First-principles data

Within LAK, B2 CoGa [Pm3̄m] is found to have a cell volume per atom of 12.0 Å³/atom. When it is measured, the volume is 11.98 Å³/atom (diffraction).
Within PBE, cubic perovskite SrHfO₃ (at 9 GPa) is found to have a cell volume per atom of 13.5 Å³/atom.
Within PBEsol, Sn₂SiGe₃ [P3m1] (+2% biaxial strain in the (0001) plane) is found to have a cell volume per atom of 26.9 Å³/atom.
Within PBEsol, PtPdGe₂ [Pmc2₁] (+2% uniaxial strain along [001]) is found to have a maximum distance from Pt to its first-shell neighbors of 3.019 angstrom and an average Poisson strain of -0.772 %.